DFT results

| crystal | symmetry | system | method | remark | result | measured |
|---|---|---|---|---|---|---|
| AgCu₄NiSn₂ | R3m | - | PBEsol | - | length of lattice vector a 4.325 Å; cell parameter along the c axis 21.31 Å; density 9.498 g/cm³; average nearest-neighbour interatomic distance 2.571 Å; shortest Ni–neighbor distance in the first coordination shell 2.483 Å; longest Ni–X distance (X = first-shell neighbor) 2.643 Å | - |
| α-GeTe | R3m | +2.4% uniaxial strain along [0001] | PBE | - | atomic volume 29.4 Å3/atom | unstrained GeTe (Fm-3m): volume = 26.81 Å³/atom (diffraction) |
| Na₄Fe₃ZnAs₄ | Pmm2 | -0.5% [100] uniaxial strain | PET-OMat-S (machine-learned potential) | - | atomic volume 18.9 Å3/atom | - |
| InBi | Pmmn | -2% biaxial strain in the (001) plane | r2SCAN+D4 | doubtful | average vF 11.01 10⁵ m/s | - |
| SrCaSn₂O₆ | I4̄2m | - | r²SCAN | - | ΔEf -2.45 eV per atom | - |
| C | Fd-3m | at 1.5 GPa | LDA | - | isotropic Poisson ratio (VRH) 0.083; polycrystalline P-wave velocity 18.22 km/s; aggregate shear-wave velocity VS 12.28 km/s; Debye temperature from elastic constants 2263 K | C (cubic, Fd-3m) at ambient pressure: Poisson's ratio = 0.0704 (298 K), transverse speed of sound = 12.31 km/s (298 K, quasi-isotropic); C (diamond, Fd-3m) at ambient pressure: longitudinal speed of sound = 18.5 km/s (natural diamond), Debye temperature = 2230 K (limit as T approaches 0 K) |
| BiSb₃S₆ | - | atomically thin sheet | PBE | doubtful: the cells may differ in a second way, such as a distortion that only some of them made, so their differences needn't come from the stated change | electron affinity χ 3.87 eV | - |
| Ba₃Sn₂ | P4₃2₁2 | -0.5% [001] uniaxial strain | PBE+D3(BJ) | - | harmonic average of the effective mass of holes over crystal directions 0.779 m₀ | - |
| Na₃AgH₄O₄ | Cm | -0.75% [010] uniaxial strain | PBEsol | - | calculated Eg 1.01 eV | - |
| niobium(V) oxychloride (NbOCl₃) | P4₂/mnm | at 4.5 gigapascals | rSCAN | - | me* 0.97 m₀ | - |
| La₃NbO₇ | Cmcm | under uniaxial strain of -4.5% in the [100] direction, other dimensions fixed | PBE | - | average nearest-neighbour interatomic distance 2.144 Å; shortest La–neighbor distance in the first coordination shell 2.316 Å; longest La–X distance (X = first-shell neighbor) 2.654 Å | - |
| antimony tritelluride (Sb₂Te₃) | R3̄m | at 8 gigapascals | PBE+D3 | - | atomic volume 28.5 Å3/atom | Sb2Te3 (R-3m) at ambient pressure: volume = 31.24 Å³/atom (diffraction) |
| GaAlP₂ | P3m1 | - | PBE | - | length of lattice vector a 3.884 Å; cell parameter along the c axis 6.389 Å; density 3.155 g/cm³; average nearest-neighbour interatomic distance 2.382 Å | - |
| MnSnSb | Fddd | - | PBE | - | ΔEf 0.04 eV per atom | - |
| PtPd₂NiSi₄ | Pm | +1.5% biaxial strain parallel to (001), zero out-of-plane strain | r²SCAN | - | DOS near EF (about ±0.2 eV) 0.275 states/eV per atom | - |
| Sr₂FeO₃Cl | P4/nmm | moments aligned ferromagnetically | r²SCAN | doubtful | DOS near EF (about ±0.4 eV) 0.112 states/eV per atom; spin polarisation in the vicinity of the Fermi level -42.76 % | - |